Simulation summary

Formula  Space group  Theory  Volume [Å³ per atom]  expt.
NdSb  P4/mmm, tetragonal  r²SCAN+rVV10  29  NdSb (Fm-3m): volume = 31.70 Å³/atom (diffraction)
Y2GeTe  R-3m  r²SCAN  28  -
Mg2Cd3TeS4  C2  r²SCAN  26  -
P4S10  P-1, triclinic  r²SCAN+rVV10  25  -